DFT results

With r²SCAN, we obtain for a neutral Zr vacancy (V$_\text{Zr}$) (site 2 of 2) in triclinic YHf$_{2}$Zr$_{3}$N$_{6}$ (space group P-1, no. 2) (cell size N$_{atoms}$ = 36) a density of electronic states g(E) within roughly 0.4 eV on either side of the Fermi level of 0.244 states/eV per atom. Calculations on In substituting for Zn in LaPdCuZn (space group R3m) (1 in 8) with PBEsol yield a density of electronic states g(E) within roughly 0.4 eV on either side of the Fermi level of 0.598 states/eV per atom. Calculations on CeAu2Ge2 (space group Fmmm) with r²SCAN yield a density of electronic states g(E) within roughly 0.4 eV on either side of the Fermi level of 0.787 states/eV per atom, a spin polarisation near the Fermi level of 63.85 % and a largest single-site spin moment (m$_{max}$) of 1.052 μ_B. As measured, CeAu2Ge2 (ThCr2Si2-type tetragonal, I4/mmm) has an ordered moment of 1.88 μB (powder, for Ce, 1.5 K, neutron diffraction). Calculations on Nb3WS8 (space group Cm) with HSE06 yield a density of electronic states g(E) within roughly 0.4 eV on either side of the Fermi level of 0.478 states/eV per atom. With OFR2, we obtain for B substituting for N (next to 3 Mo and 3 V) in V3Mo5N8 (space group P-3m1) (1 in 16) a density of electronic states g(E) within roughly 0.4 eV on either side of the Fermi level of 0.467 states/eV per atom. With WC, we obtain for TiMo (space group Pmmn) a density of electronic states g(E) within roughly 0.4 eV on either side of the Fermi level of 1.190 states/eV per atom. With HISS, we obtain for a Ta dopant on a Zr site (Ta$_\text{Zr}$) (site 2 of 2) in orthorhombic ScHfZr$_{2}$ (space group Pnma, no. 62) (1/16 substitution) a density of electronic states g(E) within roughly 0.4 eV on either side of the Fermi level of 0.560 states/eV per atom. With PBEsol, we obtain for a Mn dopant on a Cu site (Mn$_\text{Cu}$) in tetragonal Pt$_{2}$CuAl (space group P4/mmm, no. 123) (doped with 12.5% manganese) a density of electronic states g(E) within roughly 0.4 eV on either side of the Fermi level of 0.249 states/eV per atom, a spin polarisation near the Fermi level of -10.63 %, a total magnetization of the cell of 4.011 μ_B and a largest single-site spin moment (m$_{max}$) of 3.589 μ_B. Calculations on orthorhombic SrIrIn$_{4}$ (space group Pmma, no. 51) with HSE06 yield a density of electronic states g(E) within roughly 0.4 eV on either side of the Fermi level of 0.226 states/eV per atom. Calculations on neutral Pd on the Ga site (Pd$_\text{Ga}$) in cubic Y$_{2}$PdGa (space group Fm-3m, no. 225) (cell size N$_{atoms}$ = 32) with r²SCAN yield a density of electronic states g(E) within roughly 0.4 eV on either side of the Fermi level of 0.552 states/eV per atom. Calculations on a Cd dopant on an Ag site (Cd$_\text{Ag}$) (next to 6 Ag and 6 Cu) in rhombohedral NiAg$_{2}$Cu$_{5}$ (space group R3m, no. 160) (doped with 25% cadmium) with r²SCAN yield a density of electronic states g(E) within roughly 0.4 eV on either side of the Fermi level of 0.431 states/eV per atom. Calculations on a neutral N vacancy (V$_\text{N}$) in cubic Ti$_{4}$N (space group Pm-3m, no. 221) (cell size N$_{atoms}$ = 35) with HSEsol yield a density of electronic states g(E) within roughly 0.4 eV on either side of the Fermi level of 0.711 states/eV per atom. Calculations on a Ge dopant on a Si site (Ge$_\text{Si}$) in hexagonal ZrCo$_{3}$Si$_{2}$ (space group P6/mmm, no. 191) (1/12 substitution) with PBEsol yield a density of electronic states g(E) within roughly 0.4 eV on either side of the Fermi level of 0.692 states/eV per atom. Calculations on B substituting for Zn in Ba2CuZnO4 (space group P4/mmm) (1 in 4) with PBEsol yield a density of electronic states g(E) within roughly 0.4 eV on either side of the Fermi level of 0.130 states/eV per atom. With AM05, we obtain for a Zn dopant on a Ge site (Zn$_\text{Ge}$) in orthorhombic CoNi$_{5}$Ge$_{2}$ (space group Pbam, no. 55) (1/8 substitution) a density of electronic states g(E) within roughly 0.4 eV on either side of the Fermi level of 0.959 states/eV per atom, a spin polarisation near the Fermi level of -34.23 %, a total magnetization of the cell of 6.642 μ_B and a largest single-site spin moment (m$_{max}$) of 0.987 μ_B. Calculations on a Fe dopant on a Ru site (Fe$_\text{Ru}$) in cubic Ru$_{2}$GeSi (space group Fm-3m, no. 225) (1/16 substitution) with PBEsol yield a density of electronic states g(E) within roughly 0.4 eV on either side of the Fermi level of 0.221 states/eV per atom.